Calculations on CdZn2SSe2 (Cm, No. 8) with HSEsol yield a calculated smallest direct gap of 1.968 eV.

Calculations on Li3H3I2ClBr3 (Cm, No. 8) ((001)-plane biaxial strain: +0.5%) with DD-r²SCANH+SOC yield a calculated smallest direct gap of 6.828 eV.

Calculations on ordered AgBr0.2I0.8 (I4/mmm, No. 139) ((110)-plane biaxial strain: -1%) with r²SCAN+D4 yield a calculated smallest direct gap of 2.569 eV.

Calculations on CdI2-type hafnium diselenide (uniaxial strain ∥ [11-20]: -1.5%) with HSE06+D3(BJ) yield a calculated smallest direct gap of 2.072 eV. In experiments on unstrained HfSe2 (1T, P-3m1), the smallest direct gap is 2.02 eV (reflectivity).

Calculations on InGaAl2N4 (Amm2, No. 38) ((001)-plane biaxial strain: -1%) with r²SCANh yield a calculated smallest direct gap of 2.841 eV.

With PBEsol, we obtain for MgCd2ZnSO3 (Pm) (+1.6% uniaxial strain along [010]) a calculated smallest direct gap of 0.532 eV.

Calculations on SeOF2 (P21/m) (at 2 GPa) with HSE06+D3 yield a calculated smallest direct gap of 5.642 eV.

With HSE06, we obtain for LaGaSe2 (P2_1, No. 4) (at a pressure of 1 GPa) a calculated smallest direct gap of 1.252 eV.

With GW (G0W0@HSE06), we obtain for B8 barium oxide a calculated smallest direct gap of 4.176 eV. In the lab, BaO (NaCl type, Fm-3m) shows a smallest direct gap of 3.98 eV (single crystal, 2 K, direct gap at X point).

Calculations on ScInS3 (R3c, No. 161) with r²SCAN+D3(BJ)-ATM yield a calculated smallest direct gap of 2.212 eV.

With r2SCAN, we obtain for gahnite (zinc aluminate) (uniaxial strain ∥ [111]: -1.5%) a calculated smallest direct gap of 4.730 eV.

With ωB97X, we obtain for ordered Sr0.75Ca0.25S (P4/mmm, No. 123) a calculated smallest direct gap of 8.134 eV.

With GAM, we obtain for KAg3ZrSe4 (P-43m, No. 215) a calculated smallest direct gap of 1.850 eV.

Calculations on MgNb2O6 (magnesium niobate) (C2/m, No. 12) with HSE06 yield a calculated smallest direct gap of 5.628 eV. Experimentally, MgNb2O6 (Pbcn) has an optical gap of 4.2 eV (single crystal, 15 K, optical absorption edge).

Calculations on K2TaNbO6 (Imm2, No. 44) (+2% (010) biaxial strain, out-of-plane dimension fixed) with HSE06 yield a calculated smallest direct gap of 3.703 eV.

With B3LYP, we obtain for Sc2AsPSe8 (P1) (remark: doubtful) a calculated smallest direct gap of 1.330 eV.